Ge3C in P-4m2, -2% uniaxial strain along [100] by PBE → V/N 17.4 Å3/atom
tetragonal LaCo2GeSi in I4mm by PBE → V/N 16.7 Å3/atom
wurtzite SiGe in P63mc by r2SCAN → V/N 21.3 Å3/atom
cubic Ti-Co compound TiCo in Pm-3m, -4.5% equibiaxial strain in (001) by r2SCAN (remark: doubtful) → V/N 12.7 Å3/atom
monoclinic strontium aluminum zirconium oxide (SrAl6ZrO12) in C2, -1% equibiaxial strain in (100) by PBE → V/N 12.4 Å3/atom
tetragonal strontium tantalum tin oxide (Sr2TaSnO6) in P4/mmm by MACE-MPA-0 (machine-learned potential) → V/N 13.9 Å3/atom
BaCaTi2O6 in Amm2 by rigid-ion Morse (force field) (remark: doubtful) → V/N 12.1 Å3/atom
hexagonal Ti-Sn compound TiSn in P63/mmc by rev-vdW-DF2 → V/N 27.4 Å3/atom
ZrGeO4 in Cmmm by PBE → V/N 11.5 Å3/atom [measured: ZrGeO4 (I41/a): volume 10.41 Å³/atom (diffraction)]
orthorhombic cadmium tin sulfide (CdSn5S6) in Cmm2 by LDA → V/N 23.2 Å3/atom
orthorhombic hafnium molybdenum selenide (HfMoSe4) in Cmmm by MACE-MPA-0 (machine-learned potential) → V/N 24.2 Å3/atom
RuIr in P4/mmm, +1.5% biaxial strain in the (001) plane by PBEsol → V/N 13.9 Å3/atom